Simulation summary

Crystal; Space group; Method; a [angstrom]; Unit-cell parameter b [angstrom]; Lattice parameter c [angstrom]; expt.
HoAu3; Pmmn; r2SCANh; 4.978; 6.175; 5.058; a = 4.966, b = 6.06, c = 5.086 Å (diffraction, on the paper's own axes)